Computed values

## cubic spinel CdIn2O4
GGA-PBEsol results
density: 6.973 g/cm³
mean distance to the nearest neighbour: 2.184 Å
lattice constant a: 9.180 Å
mean distance from the Cd site to its 4 nearest neighbours: 2.195 Å
experiment: density 6.92 g/cm³ (spinel, powder), a = 9.165 Å (spinel)

## PbSnO2 (P4mm)
GW (G0W0 from PBE) results
calculated band gap: 1.1 eV

## W4N3 (I4/mmm)
GGA-PBEsol results
remark: doubtful: it includes the strain energy of another functional's geometry
formation energy: -0.1 eV/atom

## cubic Laves phase SrPd2 (Fd-3m)
r²SCAN+rVV10 results
volume: 20 Å³/atom
experiment: volume 19.97 Å³/atom (diffraction)

## ordered Zr0.4Ti0.6N (R-3m), under uniaxial strain of +1% in the [1-100] direction
GGA-PBE results
volume: 11 Å³/atom

## Pb2FeTaO6 (P4/mmm)
GGA-PBEsol results
remark: not the ground state
calculated band gap: 0.0 eV

## B2NAs (P-6m2), same cell size and shape as B2NP
DFT-LDA results
remark: doubtful: the gap is so narrow that the bands may be crossed or inverted
calculated smallest direct gap: 0.252 eV

## Sr2Ag5Zn5 (P6mm), +1.5% biaxial strain in the (0001) plane
PET-OMat-S (machine-learned potential) results
volume: 21 Å³/atom

## ordered Ta0.5Nb0.5C (P-6), (0001) in-plane biaxial strain of -0.8%
CHGNet 0.3.0 (machine-learned potential) results
energy relative to the unstrained cell: 2.325 meV/atom
mean in-plane stress, positive in tension: -4.046 GPa

## Ca2BiNbO6 (P4/mmm)
SevenNet-0 (machine-learned potential) results
lowest optical phonon at the zone centre (negative if imaginary): -228.1 cm⁻¹

## baddeleyite-type TiO2
PET-MAD-S 1.6 (machine-learned potential) results
volume: 10 Å³/atom
experiment: volume 8.68 Å³/atom (diffraction)

## ordered Sn0.5Si0.5O2 (Cmmm), (001) in-plane biaxial strain of -3%
GGA-PBEsol results
energy relative to the unstrained cell: 25.98 meV/atom
mean in-plane stress, positive in tension: -14.19 GPa

## Gd2AuSn4 (P-4m2), under uniaxial strain of +2.4% in the [100] direction
revPBE results
density of states within about 0.2 eV of the Fermi level: 0.454 states/eV per atom
spin polarisation near the Fermi level: -6.20 %
largest spin moment on one atom: 7.125 μB

## Ba2TiVS6 (P-3m1), -0.75% uniaxial strain along [11-20]
PET-OMAD-S (machine-learned potential) results
volume: 21 Å³/atom

## Hf3O (R-3c)
SevenNet-0 (machine-learned potential) results
formation energy: -1.3 eV/atom

## CoNiGeSi (P2_1/m)
PET-OMat-S (machine-learned potential) results
volume: 13 Å³/atom

## Li5AgCl6 (C2/m), +2% biaxial (010) strain at constant perpendicular cell length
DFT-LDA results
mean distance to the nearest neighbour: 2.530 Å
shortest distance from Cl to its first shell of neighbours: 2.492 Å
longest distance from Cl to its first shell of neighbours: 2.674 Å

## Fe4SbAs (F-43m)
GGA-PBE results
net magnetic moment: 1.2 μB/atom

## ZrPtAs2Cl2 (P2/m), at 6 GPa
DFT-LDA results
density of states within about 0.2 eV of the Fermi level: 0.350 states/eV per atom

## ordered Ge0.125Si0.875C (Pm), same cell size and shape as SnSi7C8
r²SCAN results
lowest optical phonon at the zone centre (negative if imaginary): 166.6 cm⁻¹
mean electronic relative permittivity: 6.876
long-wavelength refractive index (mean over directions): 2.622

## MnFe2Ni3 (Pmmm)
GGA-PBEsol results
lattice constant a: 2.456 Å
lattice constant b: 3.554 Å
lattice constant c: 7.390 Å
density: 8.822 g/cm³
mean distance to the nearest neighbour: 2.453 Å

## BaFe2P2O8 (P-1)
SevenNet-l3i5 (machine-learned potential) results
remark: doubtful
volume: 13 Å³/atom

## KBiO2 (P4mm)
PBE+D3(BJ) results
lowest optical phonon at the zone centre (negative if imaginary): 144.8 cm⁻¹

## ordered AlAs0.5Sb0.5 (P-4m2)
LDA (VWN) results
calculated band gap: 0.6 eV